Q: What does rev-vdW-DF2 give for YCuPb in P63/mmc?
A: The V/N is 22.3 Å3/atom.

Task: estimate the HSE result for Mg$_2$TiO$_4$ in P4$_1$22, tetragonal.
Answer: a-axis length 5.969 Å, length of lattice vector c 8.389 Å, crystallographic density D$_x$ 3.566 g/cm3 and average nearest-neighbor distance 1.945 Å
In the lab, Mg2TiO4 (P4122) shows a = 5.977, c = 8.416 Å (powder XRD) and a density of 3.52 g/cm³ (tetragonal).

Task: estimate the vdW-DF2 result for Na2AlBO4 in I-4.
Answer: computed bandgap 4.49 eV

Task: estimate the HSEsol result for Ta$_4$Ni in I4/m, tetragonal.
Answer: average DOS within approximately ±0.2 eV of the Fermi level 0.800 states/eV per atom

Task: estimate the r²SCAN+D3(BJ) result for ordered TaMoS$_{3.5}$Te$_{0.5}$ in P3m1, trigonal (ε_[1$\bar{1}$00] = -0.5%, uniaxial).
Answer: a-axis length 3.279 Å, length of lattice vector c 25.00 Å, crystallographic density D$_x$ 6.440 g/cm3, average nearest-neighbor distance 2.458 Å, smallest first-neighbour distance of molybdenum 2.401 Å and longest Mo–neighbour distance in the first coordination sphere 2.702 Å

Q: What does r²SCAN give for Ti8Re in I4/mmm?
A: The lowest zone-center optical phonon frequency (negative if imaginary) is -109.0 1/cm.

Task: estimate the HSEsol result for SrLaAgSe$_3$ in C2/m, monoclinic (under biaxial strain of -0.75% in the (010) plane).
Answer: computed direct gap E$_g$,dir 1.695 eV

Task: estimate the GGA-PBEsol result for WRu$_2$Ga in P4/mmm, tetragonal.
Answer: lowest zone-center optical phonon frequency (negative if imaginary) 157.1 1/cm

Task: estimate the r²SCAN result for Mn$_3$Co$_4$Ga in Cmmm, orthorhombic.
Answer: average DOS within approximately ±0.4 eV of the Fermi level 0.813 states/eV per atom, spin polarization around the Fermi energy 24.80 %, largest on-site spin moment 3.110 Bohr magnetons and relative energy vs. P4/mmm ordering 9.724 meV atom⁻¹

Q: What does GGA-PBEsol give for Zr2RuGe2 in P4/mbm (remark: without LO-TO splitting)?
A: The highest phonon wavenumber at q = 0 (without LO–TO splitting) is 287 1/cm.

Q: What does r²SCAN+D3(BJ) give for CCl$_2$F$_2$ in Fdd2, orthorhombic?
A: The V/N is 18.8 Å3/atom.

Task: estimate the LDA result for Pt$_3$Rh$_3$Al$_2$ in Pmmm, orthorhombic.
Answer: average DOS within approximately ±0.2 eV of the Fermi level 0.695 states/eV per atom

Task: estimate the LDA result for In$_4$Al$_2$N$_3$As$_3$ in P3m1, trigonal.
Answer: average DOS within approximately ±0.4 eV of the Fermi level 0.124 states/eV per atom

Task: estimate the GGA-PBEsol result for Sr$_4$AgCu$_3$ in Pmm2, orthorhombic (ε_[100] = +0.5%, uniaxial).
Answer: average DOS within approximately ±0.2 eV of the Fermi level 0.551 states/eV per atom, energy relative to the unstrained structure 0.030 meV atom⁻¹ and σ$_{uniaxial}$ (tensile > 0) 0.145 GPa

Task: estimate the B3PW91 result for cubic ScPb2TaO6 in Fm-3m (at 6 GPa).
Answer: computed direct gap E$_g$,dir 4.416 eV

Q: What does optPBE-vdW give for V$_3$MnGa$_2$C$_2$ in P$\bar{6}$m2, hexagonal (remark: doubtful: it includes the strain energy of another functional's geometry)?
A: The relative energy vs. P3m1 ordering is 0.425 meV atom⁻¹.

Q: What does GGA-PBEsol give for InGa3NSb3 in P3m1?
A: The formation energy from the elements is 0.18 eV/atom.

Q: What does r²SCAN give for HfNi$_6$Ge$_6$ in P6/mmm, hexagonal?
A: The crystallographic density D$_x$ is 9.342 g/cm3, the average nearest-neighbor distance is 2.444 Å, the a-axis length is 5.068 Å, the length of lattice vector c is 7.722 Å and the Ni-site bond length averaged over the 10 nearest neighbours is 2.508 Å.

Q: What does r²SCAN give for ordered Cs$_{0.5}$Li$_{0.5}$Te$_{0.5}$Se$_{0.5}$ in P3m1, trigonal?
A: The formation energy from the elements is -0.91 eV/atom.

Task: estimate the GGA-PBEsol result for CmS$_2$ in P2$_1$/m, monoclinic (ε_[001] = +1.6%, uniaxial).
Answer: net magnetic moment μ 0.00 μB per atom

Q: What does SevenNet-0 (machine-learned potential) give for RhFeNi2O6 in R3 (R3 order with 100% unlike pairs)?
A: The V/N is 10.4 Å3/atom.

Task: estimate the HSE result for In$_4$GaB$_2$N$_7$ in Imm2, orthorhombic.
Answer: computed direct gap E$_g$,dir 1.312 eV

Q: What does HSE give for hexagonal CrSi$_2$?
A: The a-axis length is 4.348 Å, the length of lattice vector c is 6.275 Å, the crystallographic density D$_x$ is 5.245 g/cm3, the average nearest-neighbor distance is 2.438 Å, the smallest first-neighbour distance of chromium is 2.441 Å and the longest Cr–neighbour distance in the first coordination sphere is 2.515 Å.
Experiment gives it a = 4.42, c = 6.35 Å (C40) and a density of 4.98 g/cm³ (300 K).

Q: What does r²SCAN+D3(BJ) give for AgCl$_4$ in C2/m, monoclinic?
A: The Cl-site bond length averaged over the 2 nearest neighbours is 2.613 Å.